First-principles data

We ran DFT (r2SCAN) on Sc6PtAl2 (space group No. 189) and found that its density of electronic states g(E) within roughly 0.2 eV on either side of the Fermi level is 1.268 states/eV per atom.

We ran PET-MAD-S 1.6 (machine-learned potential) on Hf3GeN (space group No. 63) ((100) in-plane biaxial strain of -0.8%) and found that its strain energy Es is 2.095 meV/atom and its average in-plane stress (tensile positive) is -2.699 GPa.

When Bi2O2Te (space group No. 139) ((100) in-plane biaxial strain of +2.4%) is calculated with DFT (PBEsol), the mean atomic volume is 20.4 Å³ per atom.

When Cs6BiSbTe6 (space group No. 160) is calculated with DFT (LDA), the calculated bandgap energy is 0.85 eV.

When Au5Ag4Sb (space group P3m1) is calculated with revTPSS, the density of electronic states g(E) within roughly 0.2 eV on either side of the Fermi level is 0.268 states/eV per atom.

When LiAgAl2Se4 (space group I-4) is calculated with DFT (r2SCAN), the mean atomic volume is 23.9 Å³ per atom.

We ran rVV10+U on LaMnSbO6 (space group P312) (+2% biaxial strain in the (0001) plane, other dimensions held) and found that its maximum local spin moment is 3.017 μB, its strain energy Es is 11.46 meV/atom and its average in-plane stress (tensile positive) is 6.410 GPa.

When ordered Hf1.5Zr0.5As2O (space group No. 38) is calculated with MACE-MPA-0 (machine-learned potential), the mean atomic volume is 28.3 Å³ per atom.

When LiZnCl3 (space group Cmc21) is calculated with vdW-DF3-opt1, the calculated bandgap energy is 4.18 eV.

When Lu8O8H7F (space group R3m) (at 15 GPa) is calculated with hybrid DFT (HSE06), the mean atomic volume is 10.8 Å³ per atom.

We ran EAM (force field) on FeCo3Pd4Ni6 (space group Pm) and found that its modulus of rigidity (Hill average) is 55.78 GPa, its VRH Young's modulus is 149.4 GPa, its ν (Hill average) is 0.340, its longitudinal acoustic velocity (polycrystalline average) is 4.864 km s⁻¹, its aggregate shear-wave velocity VS is 2.397 km s⁻¹ and its Debye temperature (elastic) is 346.7 K.

We ran PET-OMat-S (machine-learned potential) on Fe6Ga2N (space group No. 123) and found that its formation energy from the elements is -0.15 eV per atom.

When HfAuAg (space group No. 107) is calculated with DFT (LDA) (remark: without LO-TO splitting), the highest optical phonon frequency at Γ is 185 cm-1.

We ran DFT (PBEsol) on Li3CuCl4 (space group No. 160) and found that its Debye temperature (elastic) is 237.0 K.

When ordered Mg0.25Cd0.25Zn0.5S (space group No. 121) ((001) in-plane biaxial strain of +0.75%) is calculated with hybrid DFT (HSE06), the calculated smallest direct gap is 3.167 eV, the hole effective mass mh* harmonically averaged over directions is 0.477 m_0, the strain energy Es is 0.470 meV/atom and the average in-plane stress (tensile positive) is 0.520 GPa.

We ran DFT (r2SCAN) on TaNbB3 (space group No. 38) (under uniaxial strain of +1.5% in the [010] direction, other dimensions fixed) and found that its mean NN distance is 2.053 Å, its d_min(Nb–first shell) is 2.379 Å and its d_max from Nb to its first coordination shell is 2.559 Å.

We ran rev-vdW-DF2 on BaSi7P10 (space group No. 1) and found that its calculated bandgap energy is 0.79 eV.

When Ti2FeIrCo2Al2 (space group No. 115) is calculated with DFT (r2SCAN) (remark: doubtful), the formation energy from the elements is -0.67 eV per atom.

When Mn5FeC2 (space group Pmn21) is calculated with DFT (LDA), the density of electronic states g(E) within roughly 0.4 eV on either side of the Fermi level is 1.156 states/eV per atom.

We ran LAK on ferroelectric orthorhombic HfO2 ([010], [001] shear strain component = +3.38%) and found that its calculated smallest direct gap is 5.313 eV. Experiment gives unstrained HfO2 (monoclinic, P21/c) a smallest direct gap of 5.61 eV (powder, 300 K, diffuse reflectance).

When ZrPt4S4Se6 (space group No. 156) is calculated with r2SCAN+D3(BJ), the mean atomic volume is 20.9 Å³ per atom.

When Cu2SiSe3 (space group Cmc21) is calculated with DFT (PBEsol), the mean atomic volume is 20.3 Å³ per atom.

When C14H4Se12 (space group No. 4) (lattice fixed to that of C14H4S12) is calculated with mTASK, the conduction-band effective mass is 2.51 m_0.

We ran r2SCAN+rVV10 on Hf5Bi4 (space group No. 87) (under biaxial strain of +1.6% in the (001) plane, other dimensions fixed) and found that its density of electronic states g(E) within roughly 0.2 eV on either side of the Fermi level is 0.885 states/eV per atom.